Computed values

Calculations on a sheet of β-MgCl2 (P-3m1) (2 layers) with LDA yield an electron affinity of 2.91 eV.
Calculations on a (100)-oriented zirconium oxide surface (Pca2₁) (13.1 Å thick) with r²SCAN+rVV10 (remark: doubtful: the cells may differ in a second way, such as a distortion that only some of them made, so their differences needn't come from the stated change) yield an electron affinity of 3.57 eV. When ZrO2 (phase not stated) is measured, the electron affinity is 2.5 eV.
Calculations on a (10-10)-oriented hexagonal diamond silicon surface (slab thickness 13.3 Å, H-passivated) with revTPSS yield an electron affinity of 3.92 eV.
With PBE, we obtain for a (001)-oriented cesium triiodide surface (Pnma) (15.1 Å thick) an electron affinity of 4.02 eV.
With revPBE+D3(BJ), we obtain for a (001)-oriented cesium strontium bromide surface (Pnma) (8.1 Å thick) an electron affinity of 1.97 eV.
Calculations on a 2D sheet of r-boron nitride (R3m) (number of layers: 2) with r2SCAN (remark: doubtful) yield an electron affinity of 0.94 eV. When BN (cubic, F-43m) is measured, the electron affinity is -0.3 eV.
With PBE, we obtain for a (010)-oriented bismuth selenoiodide surface (Pnma) (6.3 Å thick) an electron affinity of 4.08 eV. Experimentally, BiSeI (Pnma) has an electron affinity of 4.1 eV (film, UPS ionisation energy minus the measured optical gap).
With r2SCAN, we obtain for a (11-20)-oriented CSi₃ surface (P3m1) (6.7 Å thick) an electron affinity of 4.49 eV.
Calculations on the (110) surface of GeSi3 (Cmcm) (6.3 Å film, hydrogen-capped) with PBE yield an electron affinity of 3.43 eV.
With LDA, we obtain for a sheet of InGaSeTe (R3m) (1 layer) (remark: doubtful) an electron affinity of 3.83 eV.
Calculations on a sheet of BiSb3Se2Te4 with HSEsol yield an electron affinity of 4.34 eV.
With vdW-DF-C09, we obtain for the (110) surface of zinc-blende GaP (F-43m) (13.5 Å film) an electron affinity of 4.32 eV. Experimentally, the (110) surface of GaP (F-43m) has an electron affinity of 3.45 eV (single crystal, (110) face, cleaved surface, approximate preliminary value, photoemission).
With PBEsol, we obtain for a (010)-oriented Al₂GaP₂As surface (Imm2) (7.8 Å thick) an electron affinity of 4.37 eV.
With PBE, we obtain for a (110)-oriented ordered Hf₀.₅Ti₀.₅O₂ surface (Pmc2₁) (7.1 Å thick) an electron affinity of 4.07 eV.
Calculations on the (010) surface of SiGe (Cm) (7.9 Å film, hydrogen-capped) with LDA yield an electron affinity of 3.25 eV.
Calculations on a (11-20) film of CdGeN2 (about 8 Å thick (on the ordered crystal's own axes), with Hg for the outermost Cd) with LDA yield an electron affinity of 5.37 eV.